crystal & space group & case & theory & remark & result & experiment \\
\hline
Y2Sb & P4/nmm & - & OFR2 & doubtful: it includes the strain energy of another functional's geometry & ΔH$_{f}$ -0.9 eV atom⁻¹ & - \\
PNO & Cc, #9 & fluorine incorporated on the oxygen sublattice, site fraction 1/12 & r2SCAN & doubtful: the result may have an error that comes from the set-up or the analysis & average bond length at the dopant site (2 nearest neighbors) 1.957 angstrom & - \\
Co$_{3}$PtNi$_{2}$ intermetallic & C2/m, #12 & - & N12 & - & net spin moment 1.1 μ_B/atom & - \\
K2CdSnS4 & I-4 & (100) surface, 10.9 Å film & PBEsol & - & EA 4.0 eV & - \\
magnesium aluminum selenide MgAl$_{2}$Se$_{4}$ & P$\bar{4}$2m, #111 & indium incorporated on the aluminum sublattice, site fraction 1/8 & LDA & - & ΔE$_{sub}$ 0.8 eV & - \\
magnesium yttrium copper phosphide MgYCuP$_{2}$ & P3m1, #156 & (11$\bar{2}$0) surface, d$_{slab}$ = 4.0 Å & PET-OMat-S (machine-learned potential) & - & surface energy γ 0.9 J/m² & - \\
Lu$_{2}$Si$_{2}$O$_{7}$ & P4$_{1}$2$_{1}$2, #92 & neutral oxygen-site vacancy (site 3 of 4), 44 atoms per supercell, pure elements as reference & PBEsol+D3 & doubtful: it includes the strain energy of another functional's geometry & formation energy 5.8 eV & - \\
lithium scandium niobium nitride LiSc$_{2}$NbN$_{4}$ & Fmm2, #42 & oxygen incorporated on the nitrogen sublattice (next to 1 Li, 1 Nb and 4 Sc), site fraction 1/16 & HSE06 & doubtful: the k-mesh, or the interpolation on it, may be too coarse & theoretical maximum gap around the Fermi energy 1.361 eV & - \\
Sc$_{10}$Ge$_{3}$Te$_{3}$ & P$\bar{6}$2m, #189 & bismuth incorporated on the scandium sublattice (next to 3 Ge, 10 Sc and 2 Te), site fraction 1/20 & PBEsol & - & D(E) averaged from about 0.4 eV below to about 0.4 eV above E$_{F}$ 0.800 states/eV per atom & - \\
calcium chromium fluoride CaCrF$_{5}$ & C2/m, #12 & nickel incorporated on the chromium sublattice (site 1 of 2), site fraction 1/4 & PBEsol & - & ΔE$_{sub}$ 3.9 eV & - \\
Mo3Al8 & C2/m & (100) surface, 13.5 Å film & PBEsol & - & D(E) averaged from about 0.2 eV below to about 0.2 eV above E$_{F}$ 0.463 states/eV per atom & - \\
RhPt2Pd8 & C2/m & (001) surface, 17.7 Å film & PET-OMat-S (machine-learned potential) & - & surface energy γ 1.8 J/m² & - \\
silver fluoride AgF$_{2}$ & I4/mcm, #140 & (1 0 1) surface, d$_{slab}$ = 3.7 Å & r2SCAN+SOC & - & theoretical energy gap 0.0 eV & bulk AgF2 (alpha-AgF2, Pbca): band gap = 2.2 eV (ceramic, spectroscopic ellipsometry) \\
Zr$_{5}$Ru$_{4}$Ni intermetallic & P4/mmm, #123 & (1 1 0) surface, d$_{slab}$ = 4.5 Å & HSE06 & doubtful & D(E) averaged from about 0.2 eV below to about 0.2 eV above E$_{F}$ 0.486 states/eV per atom & - \\
RbNaTlBi intermetallic & R3m, #160 & (11$\bar{2}$0) surface, d$_{slab}$ = 10.6 Å & PBEsol & - & IP 3.0 eV & - \\
Zr$_{5}$NO$_{2}$(1 1 0) surface & C2/c, #15 & d$_{slab}$ = 9.8 Å & MVS & - & D(E) averaged from about 0.2 eV below to about 0.2 eV above E$_{F}$ 0.569 states/eV per atom & - \\
Ta$_{2}$Fe$_{3}$Co intermetallic & - & (10$\bar{1}$0) slab, thickness: approx. 12 Å, indexing: ordered cell, substitution: Mo for outermost Fe & PBEsol+DMFT & - & theoretical energy gap 0.0 eV & - \\
MgMnZn4Se6 & P-6 & - & r2SCAN & - & theoretical energy gap 0.3 eV & - \\
La2Si2O7 & C2/m & - & r2SCAN & - & theoretical energy gap 5.1 eV & - \\
indium aluminum phosphide In$_{3}$Al$_{2}$P$_{5}$ & Cm, #8 & - & r2SCAN & - & theoretical maximum gap around the Fermi energy 1.819 eV; theoretical HOMO-LUMO energy gap ΔE$_{HL}$ 1.819 eV & In3Al2P5 (alloy, P63mc): band gap = 2.23 eV (nanostructure, 300 K, photoluminescence) \\
Ag2HgBr2I2 & P2 & neutral Br vacancy, 28-atom cell & PBEsol & doubtful: a reported test of magnetic order or of stability may not show what is said of it & average outward breathing displacement of the defect's nearest neighbours 2.108 angstrom; greatest distance moved by any host atom 2.322 angstrom & - \\
CuInSn intermetallic & - & (101) slab, slab thickness ca. 11 Å, Miller indices {111} in the underlying cubic lattice, Au substitution at the outermost In positions & HSE06 & - & D(E) averaged from about 0.2 eV below to about 0.2 eV above E$_{F}$ 0.403 states/eV per atom & - \\
Zr2PtAu3 & P4mm & Hf substituting for Zr (next to 6 Au and 4 Pt), 1 in 8 & HSE06 & - & D(E) averaged from about 0.4 eV below to about 0.4 eV above E$_{F}$ 0.278 states/eV per atom & - \\
cesium gold zinc telluride CsAuZnTe$_{2}$ & C2/m, #12 & mercury incorporated on the zinc sublattice, site fraction 1/6 & PBEsol & - & theoretical maximum gap around the Fermi energy 0.990 eV; theoretical HOMO-LUMO energy gap ΔE$_{HL}$ 0.990 eV & - \\
AgP$_{2}$VS$_{6}$ & - & zinc incorporated on the phosphorus sublattice in a sheet, site fraction 1/4 & r2SCAN & not the ground state; doubtful & theoretical maximum gap around the Fermi energy 0.373 eV & - \\
FeB & Cmcm & (100) surface, 8.5 Å film & r2SCAN & - & D(E) averaged from about 0.2 eV below to about 0.2 eV above E$_{F}$ 0.529 states/eV per atom; spin polarization near the Fermi level -42.27 %; largest on-site spin moment 2.375 μB & - \\
Co3B2O6 & Pnnm & In substituting for Co (site 2 of 2), 1 in 12 & PBEsol & not the ground state & net spin magnetisation per cell 32 μB; largest on-site spin moment 2.553 μB & - \\
magnesium vanadium zinc oxide Mg$_{6}$VZnO$_{8}$ & P4/mmm, #123 & - & r2SCAN & - & lattice constant a 4.238 angstrom; length of lattice vector c 8.446 angstrom & - \\
TiMo$_{3}$S$_{2}$Se$_{6}$ & Cm, #8 & nitrogen incorporated on the sulfur sublattice (next to 3 Mo), site fraction 1/4 & r2SCAN+D3(BJ) & - & D(E) averaged from about 0.4 eV below to about 0.4 eV above E$_{F}$ 0.327 states/eV per atom & - \\
Sc3VO6 & R3 & - & PBEsol & - & D(E) averaged from about 0.4 eV below to about 0.4 eV above E$_{F}$ 0.376 states/eV per atom; spin polarization near the Fermi level 99.90 %; largest on-site spin moment 1.694 μB; mixing energy relative to V$_{2}$O$_{3}$ and Sc$_{2}$O$_{3}$ in the R$\bar{3}$c structure 54.48 meV/atom & - \\
beryllium selenide BeSe$_{2}$ & Pa$\bar{3}$, #205 & - & PBEsol & - & incompressibility 80 GPa & - \\
BaPbHf2O6 & Amm2 & Sb substituting for Pb, 1 in 4 & r2SCAN & - & net spin magnetisation per cell 1 μB; largest on-site spin moment 0.171 μB & - \\